First-principles data

Within PBEsol, Al1 As3 Ga2 (space group Imm2, No. 44) (biaxially strained by +3% in the (001) plane) (remark: without LO-TO splitting) is found to have a highest optical phonon frequency at Γ of 337 cm^-1.
Mn3 Ta1 Zn4 (space group Cmmm, No. 65) was studied in PBEsol, where its volume equals 13 Å³/atom.
Heusler MnFe2Si was studied in LDA (remark: not the ground state), where its density of states within about 0.2 eV of the Fermi energy equals 1.013 states/eV per atom, its average Fermi velocity equals 1.352 10⁵ m/s, its spin polarisation near the Fermi level equals 95.17 % and its largest local magnetic moment (spin contribution) equals 2.276 μ_B.
Within SevenNet-l3i5 (machine-learned potential), Ge1 Li1 Pt2 (space group Fm-3m, No. 225) (remark: doubtful: the cell is unstable against strain in DFT) is found to have a C11 of 80.39 GPa, a C12 of 151.8 GPa and a C44 of 52.88 GPa.
Within r²SCAN, SrBi2 (space group Cmcm) is found to have a D_calc of 8.209 g cm⁻³, an average nearest-neighbor distance of 3.326 Å, a unit-cell parameter a of 4.947 Å, a b-axis length of 18.07 Å, a lattice constant c of 4.576 Å and an avg. NN distance at the Sr site (12 neighbors) of 3.715 Å.
C1 Pb1 Sn1 Ta1 (space group P3m1, No. 156) was studied in LDA (remark: doubtful: it includes the strain energy of another functional's geometry), where its formation enthalpy equals 0.6 eV atom⁻¹.
niningerite (MgS) was studied in optB88-vdW, where its volume equals 18 Å³/atom. Experiment gives it a volume of 17.61 Å³/atom (diffraction).
Within LAK, As1 Cl1 Ga2 (space group Pmn21, No. 31) (+2.25% shear deformation between [001] and [010]) is found to have a calculated Eg of 0.2 eV.
R-phase BiFeO3 (at 20 gigapascals) was studied in PBEsol+U, where its calculated Eg equals 1.8 eV.
Within r2SCAN+SOC, wurtzite InSb (space group P63mc, No. 186) (Cmc2₁ starting structure) is found to have a formation enthalpy of -0.2 eV atom⁻¹. In the lab, InSb (cubic, F-43m) shows a formation enthalpy of -30.5 kJ/mol, or -0.158 eV/atom (298 K).
WMo (space group Cmme) was studied in MACE-MPA-0 (machine-learned potential), where its volume equals 16 Å³/atom.
Within PBEsol, zinc-blende ZnS (space group F-43m, No. 216) (uniaxial strain ∥ [001]: +1.6%) is found to have a calculated min. direct gap of 2.041 eV. Experiment gives unstrained ZnS (zincblende, F-43m) a band gap of 3.68 eV (300 K).
Within LDA, tetragonal WSi2 (space group I4/mmm) is found to have a density of states within about 0.2 eV of the Fermi energy of 0.086 states/eV per atom.
rhombohedral BaTiO3 (space group R3m) (-1.5% biaxial strain in the (0001) plane) was studied in GW (G0W0 from PBE), where its calculated min. direct gap equals 3.917 eV. In the lab, unstrained BaTiO3 (P4mm) shows a smallest direct gap of 3.05 eV (298 K, optical absorption).
Na2NiCoAs2 (space group P-4m2) (-0.75% biaxial strain in the (110) plane) was studied in PET-OMat-S (machine-learned potential), where its volume equals 18 Å³/atom.
Within LDA, O4 Ti1 W1 (space group Cmmm, No. 65) (remark: without LO-TO splitting) is found to have a highest optical phonon frequency at Γ of 712 cm^-1.